When N substituting for O in xenotime YPO4 (I41/amd) (1 in 24) is calculated with DFT-LDA (remark: doubtful: it includes the strain energy of another functional's geometry), the energy of substitution is 5.15 eV.
We ran DFT (PBEsol) on manganese phosphide(100) (No. 62) (7.7 Å film) and found that its magnetization M is 0.82 μB per atom.
When the (11-20) surface of CdInAlO4 (R3m) (5.0 Å film) is calculated with SevenNet-l3i5+D3(BJ) (machine-learned potential), the surface energy is 1.22 J/m^2.
When substitutional chlorine on the sulfur site (site 2 of 3) in ordered Zr0.5Ti0.5S1.5Se0.5 (No. 156) (1 in 12) is calculated with r2SCAN meta-GGA (remark: doubtful: it includes the strain energy of another functional's geometry), the energy of substitution is -0.36 eV.
We ran r2SCAN meta-GGA on MoCrSi2(001) (No. 4) (14.1 Å film) and found that its surface energy is 2.28 J/m^2.
When ordered Cd0.5Zn0.5Te(11-20) (No. 156) (4.5 Å film) is calculated with PET-OMAD-S+D3(BJ) (machine-learned potential), the surface energy is 0.44 J/m^2.
When GaInAsBi(11-20) (No. 160) (8.9 Å film) is calculated with DFT (PBE), the surface energy is 0.34 J/m^2.
We ran DFT (PBEsol) on the (11-20) surface of TaW2C3 (P-6m2) (5.9 Å film) and found that its average nearest-neighbour interatomic distance is 2.081 angstrom, its slab thickness between the outermost nuclei is 4.370 angstrom and its shortest interatomic distance is 2.015 angstrom.
We ran PET-OMat-S (machine-learned potential) on spinel CuRh2S4 (No. 227) and found that its mean atomic volume is 17.1 A^3/atom. Experimentally, it has a volume of 16.76 Å³/atom (diffraction).
When a slab cut parallel to the (11-20) plane of indium nitride (about 7 Å thick) is calculated with RPBE, the valence band maximum below the vacuum level is 5.22 eV.
When ordered AgAl0.75Ga0.25O2 (No. 166) is calculated with SevenNet-l3i5 (machine-learned potential), the E_f is -1.78 eV/atom.
When InVSe4 (No. 10) is calculated with PBE+D3(BJ), the average DOS within approximately ±0.2 eV of the Fermi level is 0.551 states/eV per atom, the spin polarisation near the Fermi level is 29.81 % and the maximum atom-resolved spin moment is 0.615 Bohr magnetons.
When Sn substituting for As in ZrCuSiAs (P4/nmm) (1 in 8) is calculated with DFT (PBE) (remark: doubtful: it includes the strain energy of another functional's geometry), the energy of substitution is 1.42 eV.
We ran DFT (PBEsol) on ZrPtSi2(100) (No. 31) (4.1 Å film) and found that its WF is 4.50 eV.
When a neutral sulfur vacancy (site 2 of 2) in ordered InGa0.5Al0.5S3 (No. 146) (30-atom cell) is calculated with PBE0@PBE (remark: doubtful), the calculated largest gap near EF is 2.122 eV and the calculated highest occupied to lowest unoccupied eigenvalue gap is 2.122 eV.
When InGaNAs (P3m1) is calculated with PET-MAD-S 1.6 (machine-learned potential), the minimum optical phonon frequency ω_min at the Γ point (imaginary modes negative) is 77.35 cm^-1.
When an atomically thin sheet of ordered SnS0.5Se1.5 (No. 8) (2 layers) is calculated with PBE+D3(BJ) (remark: doubtful), the conduction band minimum below the vacuum level is 5.19 eV.
We ran AM05 on iridium ditelluride (No. 12) (remark: doubtful: it includes the strain energy of another functional's geometry) and found that its E_f is -0.23 eV/atom.
We ran DFT-LDA on alpha-silicon nitride and found that its calculated largest gap near EF is 4.557 eV and its calculated highest occupied to lowest unoccupied eigenvalue gap is 4.557 eV. Experimentally, it has an optical gap of 5.6 eV (powder, diffuse reflectance edge).
We ran r2SCAN+rVV10 on the (001) surface of KSbS2 (C2/c) (8.9 Å film) (remark: doubtful: it includes the strain energy of another functional's geometry) and found that its surface energy is 0.25 J/m^2.
When an atomically thin sheet of BiSbSe3 (No. 160) (3 layers) is calculated with PBE+D3(BJ), the average nearest-neighbour interatomic distance is 2.863 angstrom, the thickness excluding van der Waals radii is 25.86 angstrom and the avg. interlayer spacing is 9.461 angstrom.
We ran DFT (PBEsol) on PdAuSn2 (P-3m1) and found that its mean atomic volume is 20.9 A^3/atom.
We ran DFT (PBE) on monoclinic gallium oxide(001) (17.1 Å film) and found that its valence band maximum below the vacuum level is 6.78 eV.
When TiIrO4(100) (No. 119) (5.8 Å film) is calculated with SevenNet-0 (machine-learned potential), the surface energy is 0.71 J/m^2.